According to PBE+D3, B1 indium(II) selenide has a volume of 25.1 Å³/atom.

At the PBE0@PBE level, hexagonal CsMgCl3 [P63/mmc] (-0.5% biaxial strain in the (0001) plane) shows a calculated smallest direct gap of 7.237 eV. Experimentally, unstrained CsMgCl3 (P63/mmc) has a band gap of 8.5 eV.